DFT results

r2SCAN meta-GGA predicts that rhombohedral magnesium germanium nitride [#160] has an electron band mass of 0.15 m0.

DFT (PBE) predicts that monoclinic Al5PAs2Sb2 [#8] (-1.2% [001] uniaxial strain) has an orientationally averaged effective hole mass (harmonic average) of 0.336 m0, a strain energy E_s of 1.279 meV per atom and a uniaxial normal stress (compression negative) of -1.339 GPa.

BLYP predicts that tetragonal RhCuAl4 [#97] (+1% [001] uniaxial strain) has a calculated band-gap energy of 0.0 eV.

PET-OMAD-S (machine-learned potential) gives V2CSi [R-3m] (remark: without LO-TO splitting) a maximum zone-center phonon frequency (no LO-TO splitting) of 720 1/cm.

MACE-MPA-0 (machine-learned potential) predicts that orthorhombic TaTi3Si2Ge2 [#47] (remark: without LO-TO splitting) has a maximum zone-center phonon frequency (no LO-TO splitting) of 330 1/cm.

DFT (PBEsol) gives monoclinic HfSi5N8 [#6] (+2.4% biaxial strain parallel to (001)) an orientationally averaged effective hole mass (harmonic average) of 1.103 m0, a strain energy E_s of 13.95 meV per atom and an avg. in-plane stress (+ = tension) of 8.116 GPa.

DFT (PBE) predicts that monoclinic InAl3P2As2 [#6] has a minimum optical phonon frequency ω_min at the Γ point (imaginary modes negative) of 50.51 1/cm.

DFT (PBEsol) gives rhombohedral PtNi3Al4 [#146] (+1% [0001] uniaxial strain) an avg. transverse strain ε_T of -0.320 %.

GFN1-xTB (tight binding) gives orthorhombic B4NPAs2 [#25] an average volume per atom of 14 Å^3/atom.

DFT (PBEsol) predicts that cubic perovskite barium stannate has an average volume per atom of 14 Å^3/atom. Measurements on BaSnO3 (Pm-3m) find a volume of 13.87 Å³/atom (diffraction).

DFT (PBEsol) gives monoclinic ordered Hf0.5Zr0.5O2 [#13] a calculated band-gap energy of 4.1 eV.

DFT (PBE) predicts that cubic perovskite SrNbO3 [Pm-3m] has a bulk modulus of 174 GPa.

PBE+D3(BJ) gives rhombohedral bismuth telluride [#166] (biaxially strained by -2.25% in the (0001) plane, cell otherwise fixed) an average nearest-neighbor distance of 3.073 Å, a minimum first-shell coordination distance d_min of Bi of 3.041 Å and a distance from bismuth to the furthest atom in its first coordination sphere of 3.200 Å.

PBE+D3(BJ) predicts that rhombohedral TiPSe3 [#148] has a unit-cell parameter a of 6.254 Å, a unit-cell parameter c of 18.72 Å, a ρ_calc of 4.961 g/cc and an average nearest-neighbor distance of 2.329 Å.

HSE06@PBE predicts that a sheet of InSe has a calculated band-gap energy of 2.4 eV.

DFT (PBE) gives monoclinic Mg2YVO6 [#9] an orientationally averaged effective hole mass (harmonic average) of 5.428 m0.

GW (G0W0@PBE) gives w-boron nitride [#186] (+0.75% biaxial strain parallel to (0001)) a calculated minimum direct energy gap of 10.06 eV. Experiment gives BN (hexagonal (h-BN), P63/mmc) a smallest direct gap of 6.4 eV (film, 300 K, photocurrent spectroscopy).

WC predicts that rhombohedral PdNi [#166] (+1% biaxial strain parallel to (0001)) has an average volume per atom of 13 Å^3/atom.

SevenNet-l3i5+D3(BJ) (machine-learned potential) predicts that tetragonal Li2MgSb2O7 [#139] has a G_VRH of 69.31 GPa, a Young's modulus (Voigt–Reuss–Hill average) of 172.0 GPa, an elastic stiffness c11 of 321.0 GPa, an elastic stiffness c12 of 68.69 GPa, an elastic stiffness c13 of 58.02 GPa and an elastic stiffness c33 of 111.3 GPa.

DFT (PBE) gives YInN2 [P4/nmm] an elastic stiffness c13 of 110.0 GPa, an elastic stiffness c33 of 280.6 GPa, an elastic stiffness c44 of 112.5 GPa, a Hill-averaged Poisson ratio of 0.237, a longitudinal wave velocity of the polycrystalline aggregate of 6.433 km s⁻¹ and a polycrystalline transverse sound velocity of 3.777 km s⁻¹.

DFT (PBEsol) gives monoclinic K2BiCPO7 [#11] (+4.5% uniaxial deformation along [100], cell otherwise fixed) (remark: doubtful) an orientationally averaged effective hole mass (harmonic average) of 1.520 m0.

LAK gives L10 MnPd (sheared by +3.6% between the [100] and [001] axes) a calculated band-gap energy of 0.0 eV.

r2SCAN meta-GGA gives orthorhombic ZrTa2Si6 [#21] (-2.4% biaxial strain parallel to (010)) a unit-cell parameter a of 4.752 Å, a length of lattice vector b of 8.438 Å, a unit-cell parameter c of 6.501 Å, a ρ_calc of 7.920 g/cc, an average nearest-neighbor distance of 2.544 Å and a minimum first-shell coordination distance d_min of Zr of 2.613 Å.

r²SCAN+D4 predicts that orthorhombic AlB3N4 [#44] (external pressure of 3 GPa) has an average volume per atom of 9 Å^3/atom.

r2SCAN meta-GGA predicts that orthorhombic BaSrZr2O6 [#25] (remark: doubtful) has an orientationally averaged effective hole mass (harmonic average) of 1.398 m0.

DFT (PBEsol) predicts that rhombohedral Li2NbBiO6 [#146] has an average volume per atom of 12 Å^3/atom.

DFT (PBE) predicts that Al3PAs2 [Imm2] has a unit-cell parameter a of 4.004 Å, a length of lattice vector b of 12.01 Å, a unit-cell parameter c of 5.656 Å, a ρ_calc of 3.198 g/cc, an average nearest-neighbor distance of 2.421 Å and a minimum first-shell coordination distance d_min of P of 2.391 Å.

PBE0@PBE predicts that Ge3Si3N8 [Pm] (-2% uniaxial strain along [001]) has a calculated minimum direct energy gap of 5.742 eV.

DFT (PBE) gives rock-salt tin arsenide [#225] an average DOS within approximately ±0.2 eV of the Fermi level of 0.337 states/eV per atom, a mean Fermi speed of 14.24 10⁵ m/s, an unscreened plasma energy averaged over polarisation directions of 8.578 eV and a product of resistivity and electron mean free path, averaged over directions of 9.620 10⁻¹⁶ Ω m².

DFT (PBE) gives orthorhombic VWSe4 [#65] a net magnetization of 0.1 μB per atom.

SevenNet-l3i5 (machine-learned potential) predicts that TiF2 [Fm-3m] has a G_VRH of 40.51 GPa, a Young's modulus (Voigt–Reuss–Hill average) of 110.0 GPa, a Hill-averaged Poisson ratio of 0.358, a longitudinal wave velocity of the polycrystalline aggregate of 6.690 km s⁻¹, a polycrystalline transverse sound velocity of 3.150 km s⁻¹ and a Debye temperature Θ_D from the average sound velocity of 465.7 K.

r2SCAN meta-GGA predicts that In2AlAs3 [Pm] (+2.4% uniaxial strain along [100]) has an electron band mass of 0.05 m0.